Calculated properties

## tetragonal B5 C1 La1 (P4mm, tetragonal)
PET-MAD-S 1.6 (machine-learned potential) results
formation energy per atom: -0.42 eV per atom

## monoclinic Al1 As1 Ga3 N2 P1 (Cm, monoclinic)
LDA results
formation energy per atom: -0.42 eV per atom

## orthorhombic Co1 Fe1 (Cmmm, orthorhombic)
PBEsol results
formation energy per atom: 0.01 eV per atom

## monoclinic Ge3 Sn4 (C2/m, monoclinic)
PBEsol results
formation energy per atom: 0.14 eV per atom

## monoclinic Hf1 S2 Se2 Sn1 (Pm, monoclinic)
r2SCAN results
remark: doubtful: it includes the strain energy of another functional's geometry
formation energy per atom: -1.02 eV per atom

## trigonal S2 Ti1 (P-3m1, trigonal)
optB88-vdW results
formation energy per atom: -1.64 eV per atom
measured: formation enthalpy -407 kJ/mol (powder, thermochemical tables of Kubaschewski et al.)

## monoclinic C3 Si1 (Cc, monoclinic)
r2SCAN results
formation energy per atom: 0.65 eV per atom

## B6P (R-3m)
PBE results
formation energy per atom: -0.30 eV per atom
measured: formation enthalpy -129.7 kJ/mol, or -0.19204 eV/atom (298 K, from white phosphorus; uncertainty up to 25 kcal/mol; assumed Debye temperature used, vapour equilibrium)

## orthorhombic As1 Co1 Ni1 P1 (Pmm2, orthorhombic)
PET-OMat-S (machine-learned potential) results
formation energy per atom: -0.35 eV per atom

## orthorhombic Pb1 S3 Zr1 (Pnma, orthorhombic)
r2SCAN results
remark: doubtful: it includes the strain energy of another functional's geometry
formation energy per atom: -1.35 eV per atom

## Y2Sc2InN5 (I4/mmm)
PBE results
formation energy per atom: -1.35 eV per atom

## monoclinic Cs1 Ga1 Se3 (P21/c, monoclinic)
PBEsol results
formation energy per atom: -0.77 eV per atom

## trigonal Hf1 N3 Ti2 (P-3m1, trigonal)
RPBE results
formation energy per atom: -1.52 eV per atom

## orthorhombic Ag1 Bi1 Cs2 (Cmcm, orthorhombic)
PBEsol results
formation energy per atom: -0.41 eV per atom

## monoclinic Ag1 La1 O8 W2 (C2/m, monoclinic)
PBEsol results
formation energy per atom: -2.29 eV per atom

## ZrBr (R-3m)
PBEsol results
remark: doubtful: it includes the strain energy of another functional's geometry
formation energy per atom: -1.17 eV per atom

## orthorhombic Ni1 Pd1 Si2 (Pmn21, orthorhombic)
PBE results
formation energy per atom: -0.44 eV per atom

## ordered PbSnSe0.5S2.5, two-dimensional (2D) nanosheet
rev-vdW-DF2 results
formation energy per atom: -0.39 eV per atom

## orthorhombic ordered W0.5Mo0.5S2 (Pmma, orthorhombic)
PET-MAD-S 1.6+D3(BJ) (machine-learned potential) results
formation energy per atom: -1.04 eV per atom

## monoclinic Br1 Cl5 Co2 Ni1 (Cm, monoclinic)
PBEsol results
remark: doubtful: it includes the strain energy of another functional's geometry
formation energy per atom: -0.58 eV per atom

## orthorhombic Rh2 Sn1 (Pnma, orthorhombic)
PET-OMAD-S (machine-learned potential) results
formation energy per atom: -0.39 eV per atom

## YSc2Al2N5 (Immm)
SevenNet-l3i5+D3(BJ) (machine-learned potential) results
formation energy per atom: -1.55 eV per atom

## monoclinic Co3 Ge1 Ni1 Si1 (Pm, monoclinic)
PBE results
formation energy per atom: -0.31 eV per atom

## orthorhombic Ag2 Hg1 Sr1 (Cmcm, orthorhombic)
r2SCAN results
remark: doubtful: it includes the strain energy of another functional's geometry
formation energy per atom: -0.30 eV per atom

## monoclinic O4 Sn1 Zn3 (Cm, monoclinic)
LAK results
remark: doubtful: it includes the strain energy of another functional's geometry
formation energy per atom: -1.58 eV per atom

## triclinic Cu1 Li1 Na1 O8 W2 (P1, triclinic)
PBE results
formation energy per atom: -1.91 eV per atom

## orthorhombic Mo4 Nb1 Ta2 (Fmm2, orthorhombic)
optB88-vdW results
remark: doubtful: it includes the strain energy of another functional's geometry
formation energy per atom: -0.07 eV per atom

## tetragonal ordered Ga0.4Al0.6As (I-4m2, tetragonal)
PBE results
formation energy per atom: -0.43 eV per atom

## monoclinic Al1 As2 In2 P1 (Cm, monoclinic)
LDA results
formation energy per atom: -0.31 eV per atom

## monoclinic ordered In0.5Ga0.5N (Cm, monoclinic)
revPBE results
remark: doubtful: it includes the strain energy of another functional's geometry
formation energy per atom: 0.04 eV per atom

## Ni4As3Bi (Imm2)
PET-OMat-S (machine-learned potential) results
remark: doubtful: it relaxed to a cell whose proportions differ from the given one's by over 8%
formation energy per atom: -0.20 eV per atom

## alpha-GeSe (Pnma)
rev-vdW-DF2 results
formation energy per atom: -0.25 eV per atom
measured: formation enthalpy -50.3 kJ/mol (298.15 K)